Simulation summary

formula & space group & case & theory & cell volume per atom [A^3/atom] & experiment \\
\hline
TiNb3Fe4Al16 & P4/mmm & - & PBEsol & 14.4 & - \\
Zr2CrGe2C & R-3m & - & r2SCAN & 16.4 & - \\
Fe-Pd-Pt compound Fe₃Pd₂Pt & P4/mmm & - & r2SCAN & 13.8 & - \\
Cu-Zn-In compound Cu₃Zn₃In & P2₁/m & - & r2SCAN & 14.5 & - \\
ScAs₃Se₆ & C2/c & - & r2SCAN & 27.3 & - \\
AgCrVO4 & Pmmn & - & r2SCAN+U & 12.8 & - \\
MgAl₃GeN₅ & P-42₁m & - & r2SCAN & 10.9 & - \\
barium silver manganese oxide (BaAg₂MnO₆) & Pnma & - & r2SCAN & 15.3 & - \\
Sr2Cu(PO4)2 & C2/m & - & r2SCAN+U & 14.2 & - \\
titanium mercury carbide (Ti₃HgC₂) & P6₃/mmc & - & r2SCAN & 13.2 & - \\
CuZnV2O6 & C2 & - & r2SCAN+U & 10.9 & - \\
beta-MnO2 & P42/mnm & - & r2SCAN & 9.2 & volume = 9.25 Å³/atom (diffraction) \\
Mn-Co compound MnCo₈ & I4/mmm & - & r2SCAN & 11.2 & - \\
Ti-Ta-Co compound TiTa₂Co₉ & P4/mmm & - & r2SCAN & 11.8 & - \\
gallium titanium oxide (Ga₂TiO₂) & P2₁ & - & r2SCAN & 14.9 & - \\
Na2Ca6Mg3MnIr4O24 & P-1 & - & r2SCAN & 11.2 & - \\
chromium iridium silicide (CrIrSi₂) & Pnma & - & r2SCAN & 14.2 & - \\
mercury oxide (Hg₂O) & Cmcm & - & r2SCAN+rVV10 & 19.2 & - \\
MgGa₂GeN₄ & Pnma & - & r2SCAN & 11.7 & - \\
barium calcium ruthenium antimonide (Ba₂CaRuSb₃) & P-1 & - & r2SCAN & 33.3 & - \\
platinum indium selenide (PtIn₂Se₅) & R-3m & - & r2SCAN+rVV10 & 26.0 & - \\
GeRuO3 & R-3 & - & r2SCAN & 10.3 & - \\
indium aluminum nitride (InAl₄N₅) & Cc & - & HSE06 & 11.2 & - \\
LuCuO3 & R3c & - & r2SCAN+U & 10.8 & - \\
Ba₂AlAtO₆ & Fm-3m & - & r2SCAN & 13.9 & - \\
pseudobrookite Ga₂TiO₅ & - & - & r2SCANh & 11.0 & - \\
yttrium boride (Y₆B) & R-3m & - & r2SCAN & 28.6 & - \\
lutetium chromium nitride (Lu₂Cr₇N₉) & C2/m & - & HSE06 & 9.8 & - \\
CuSiF6 & P-1 & - & r2SCAN+U & 10.9 & - \\
Co2ZnSi & Fm-3m & - & r2SCAN & 10.8 & - \\
CaIrO₃F & Pca2₁ & NM calculation & r2SCAN & 12.2 & - \\
GaHfSbO₆ & P2₁/c & NM calculation & r2SCAN+rVV10 & 11.0 & - \\